Simulation summary

1. silicon monophosphide (SiP) (P6_3/mmc, no. 194): r2SCAN mean atomic volume 21 Å^3/atom; vs measured: SiP (Cmc21): volume = 20.64 Å³/atom (293 K, diffraction)
2. Tb3Al (Pm-3m, no. 221): r2SCAN mean atomic volume 27 Å^3/atom
3. barium iron arsenide (BaFe2As2) (I4/mmm, no. 139): r2SCAN mean atomic volume 22 Å^3/atom; vs measured: volume = 20.43 Å³/atom (293 K, diffraction)
4. RuC2O2F2 (Cmce, no. 64): optB86b-vdW mean atomic volume 16 Å^3/atom
5. ZnBeSi2N4 (I-4): r2SCAN mean atomic volume 9 Å^3/atom
6. Mg2TiB6 (P6/mmm): r2SCAN mean atomic volume 9 Å^3/atom
7. RaSn2 (P-3m1, no. 164): r2SCAN mean atomic volume 38 Å^3/atom
8. LiSiB6 (Cmce, no. 64): r²SCAN+rVV10 mean atomic volume 9 Å^3/atom